Benchmark for CdC7H2O6·3H2O (P1)

### Volume
| source | value | notes |
|---|---|---|
| r²SCAN | 9.58 Å³/atom | calculated |
| measured | 9.51 Å³/atom | 120 K, diffraction |